When Bi$_2$Li$_2$Sr (P4/nmm, No. 129) is calculated with DFT-r2SCAN, the magnetization M is 0.00 μB/atom.
We ran DFT-r2SCAN on the (13-1) surface of Y6Te2S (P21/c) and found that its workfunction is 2.98 eV.
We ran r2SCAN, at 300 K with vibrations on CCdN$_2$ (R$\bar{3}$m, No. 166) and found that its vibrationally corrected r²SCAN volume at 300 K is 13.39 Å3/atom. As measured, it has a volume of 13.10 Å³/atom (diffraction).
We ran DFT-r2SCAN on Ga$_3$In$_2$La$_3$O$_{12}$ (Ia$\bar{3}$d, No. 230) and found that its max. principal κ$_L$ (300 K, BTE, r2SCAN) is 7.59 W m-1 K-1.
We ran DFT-r2SCAN on the Al$_4$LaMg$_8$ (101) surface (I4/mmm, No. 139) and found that its surface formation energy is 0.81 J m-2.
We ran r2SCAN+U on CuO$_8$W$_2$Zn (P1, No. 1) and found that its compression modulus is 130 GPa.
We ran DFT-r2SCAN on Tc2MnGe (Fm-3m) and found that its theoretical band-gap energy is 0.00 eV.
We ran DFT-r2SCAN on B$_2$O$_6$SrZr (R$\bar{3}$, No. 148) and found that its lattice thermal conductivity along the a axis at 300 K from the Boltzmann transport equation with r2SCAN is 5.24 W m-1 K-1, its r2SCAN lattice thermal conductivity κ$_L$ in the b direction at 300 K from the phonon Boltzmann equation is 5.24 W m-1 K-1, its κ$_L$ along c at 300 K (r2SCAN-BTE) is 3.50 W m-1 K-1, its phonon mean-free-path at a normalised accumulated thermal conductivity of 0.5 at 300 K (Peierls–Boltzmann equation, r²SCAN) is 17.0 nm, its mean κ$_{lat}$ at 300 K with no phonon–isotope scattering (r2SCAN phonon BTE) is 4.73 W m-1 K-1 and its four-phonon scattering fraction for heat-carrying modes at 300 K from the Boltzmann transport equation with r2SCAN is 9.1 %.
When GeMnV$_6$ (Pm$\bar{3}$, No. 200) is calculated with DFT-r2SCAN, the maximum magnetic moment on an individual atom is 2.31 Bohr magnetons, the volume magnetization μ$_{0M}$ is 0.01 T, the abs(P(E$_F$)) is 2 % and the energy of the lowest non-ferromagnetic order relative to the ferromagnetic state is 85 meV per magnetic atom.
When Ba3MgNb2O9 (P-3m1) is calculated with DFT-r2SCAN, the compression modulus is 142 GPa.
We ran DFT-r2SCAN on Ba$_2$S (P4/nmm, No. 129) and found that its root-mean-square band velocity at E$_F$ is 2.94 10⁵ m/s, its intraband plasma frequency for a-axis polarisation is 2.46 eV, its b-axis plasma frequency is 2.46 eV and its intraband plasma frequency for c-axis polarisation is 0.89 eV.
We ran DFT-r2SCAN on BeCrLa$_3$S$_7$ (P6$_3$, No. 173) and found that its maximum magnetic moment on an individual atom is 2.66 Bohr magnetons, its volume magnetization μ$_{0M}$ is 0.00 T and its energy of the lowest non-ferromagnetic order relative to the ferromagnetic state is -60 meV per magnetic atom.
We ran DFT-r2SCAN on Ca$_2$GeO$_4$ (Imma, No. 74) and found that its G-modulus is 61 GPa and its elastic modulus is 157 GPa.
We ran r2SCAN+rVV10 on Bi$_2$CdSi (I$\bar{4}$2d, No. 122) and found that its heat of formation is 0.23 eV/atom.
When the (10-12) surface of BaZrTeO6 (P-31c) is calculated with DFT-r2SCAN, the surface formation energy is 0.81 J m-2.
We ran DFT-r2SCAN on LiNb$_2$O$_5$ (P$\bar{1}$, No. 2) and found that its ρ is 4.94 g/cm³, its signed distance to the hull of all other phases (positive above) is 63 meV/atom and its crystal binding energy relative to isolated atoms is 6.32 eV/atom.
We ran r2SCAN+rVV10 on Ge$_2$Sb$_2$Zr$_5$ (Cmce, No. 64) and found that its volume per atom is 21.2 Å3/atom.
We ran DFT-r2SCAN on InLiO$_4$Sn (Imma, No. 74) and found that its lattice thermal conductivity along the a axis at 300 K from the Boltzmann transport equation with r2SCAN is 10.83 W m-1 K-1, its r2SCAN lattice thermal conductivity κ$_L$ in the b direction at 300 K from the phonon Boltzmann equation is 7.67 W m-1 K-1, its κ$_L$ along c at 300 K (r2SCAN-BTE) is 8.80 W m-1 K-1, its phonon mean-free-path at a normalised accumulated thermal conductivity of 0.5 at 300 K (Peierls–Boltzmann equation, r²SCAN) is 35.8 nm, its mean κ$_{lat}$ at 300 K with no phonon–isotope scattering (r2SCAN phonon BTE) is 9.23 W m-1 K-1 and its four-phonon scattering fraction for heat-carrying modes at 300 K from the Boltzmann transport equation with r2SCAN is 6.3 %.
When ordered Cd$_{0.5}$Zn$_{0.5}$Te$_{0.5}$Se$_{0.5}$ (R3m, No. 160) is calculated with HSE06+D3, the volume per atom is 27.6 Å3/atom.
We ran DFT-PBEsol on TiNbB4 (Immm) and found that its square-wire resistivity ρ (w = 8 nm, T = 300 K) is 16.0 micro-ohm cm.
We ran G₀W₀@HSE06 on AlO$_3$V (R$\bar{3}$, No. 148) (start: HSE06) and found that its E$_g$ (G0W0/HSE06) is 2.87 eV, its smallest same-spin direct gap from G0W0 on top of HSE06 is 3.04 eV, its splitting between majority- and minority-spin conduction band edges in HSE06-based G0W0 is 0.00 eV and its VBM spin splitting (G0W0, HSE06 starting point) is 0.00 eV.
We ran DFT-r2SCAN on CuGe$_2$La (Cmcm, No. 63) and found that its London magnetic penetration depth of the defect-free crystal (r2SCAN plus any SOC correction) is 65 nm, its clean-limit coherence length (r2SCAN, with any SOC correction) is 2780 nm, its λ × mean-squared phonon energy from r2SCAN (SOC correction included, if any) is 84 meV² and its logarithmic average phonon frequency ω$_{log}$ in r2SCAN, including any spin-orbit correction is 11.7 meV.
When Cu$_5$GeZn$_2$ (I4/mmm, No. 139) is calculated with DFT-r2SCAN, the G-modulus is 38 GPa and the elastic modulus is 103 GPa.
When Ca4In3Ge4 (C2/m) is calculated with r2SCAN+rVV10, the magnetization M is 0.00 μB/atom.